Calculated properties

[GW (G0W0@LDA)] RbN3 [P4/mmm]: calculated smallest direct gap = 6.677 eV
[GGA-PBEsol] fcc platinum: bulk modulus = 288 GPa [experiment: bulk modulus = 278.3 GPa (fcc)]
[GGA-PBEsol] CdAs2O6 [P-31m], +0.75% uniaxial strain along [0001] (remark: without LO-TO splitting): highest zone-center phonon = 720 cm-1
[GGA-PBEsol] hexagonal cadmium sulfide, at 4 GPa: lowest optical phonon at the zone centre (negative if imaginary) = 28.90 cm⁻¹, mean lattice thermal conductivity at 300 K = 7.202 W/(m K), lattice thermal conductivity across the c axis at 300 K = 6.861 W/(m K), lattice thermal conductivity along the c axis at 300 K = 7.885 W/(m K), mean lattice thermal conductivity at 300 K with a single isotope of each element = 7.427 W/(m K) [experiment: CdS (greenockite, P63mc) at ambient pressure: thermal conductivity = 14 W/(m K) (in the basal plane), thermal conductivity = 16 W/(m K) (along c); CdS (hexagonal, P63mc) at ambient pressure: thermal conductivity = 15.9 W/(m K) (single crystal, 298 K)]
[PET-OMAD-S (machine-learned potential)] ordered YSb0.75P0.25 [Pm-3m, #221]: shear modulus (Hill average) = 38.83 GPa, Young's modulus (Hill average) = 97.06 GPa, highest zone-centre vibration of the computed cell = 191.2 cm⁻¹, energy of mixing from YSb and YP in the Fm-3m structure = 75.58 meV/atom, Poisson's ratio (Hill average) = 0.250, longitudinal speed of sound in a polycrystal = 4.490 km/s
[GGA-PBEsol] matlockite-type SrFCl: shear modulus (Hill average) = 26.79 GPa, Young's modulus (Hill average) = 69.04 GPa, elastic constant C11 = 92.82 GPa, elastic constant C12 = 29.09 GPa, elastic constant C13 = 42.11 GPa [experiment: C11 = 93.8 GPa (ultrasonic and Brillouin scattering), C12 = 29.6 GPa (ultrasonic and Brillouin scattering)]
[GGA-PBEsol] In2GaPSb2 [I-4m2]: elastic constant C44 = 34.47 GPa, Poisson's ratio (Hill average) = 0.281, Vickers hardness (empirical estimate) = 4.044 GPa, longitudinal speed of sound in a polycrystal = 4.031 km/s, transverse speed of sound in a polycrystal = 2.225 km/s, elastic Debye temperature = 239.3 K
[WC] fcc calcium [Fm-3m, #225], at 6 GPa: mean Fermi velocity = 2.676 10⁵ m/s
[PBE+D3] zinc-blende ZnSe [F-43m], -1.6% biaxial strain in the (001) plane: energy relative to the unstrained cell = 2.988 meV/atom, mean in-plane stress, positive in tension = -1.291 GPa
[PET-OMat-S (machine-learned potential)] ordered Sc0.5In0.25Al0.25N [Cmmm, #65]: formation energy = -1.12 eV/atom
[r²SCAN] TiRhAl2 [P4/mmm, #123]: volume = 14.7 Å³/atom
[GGA-PBEsol] Si2As2O [Cmc2_1, #36]: static dielectric constant = 12.0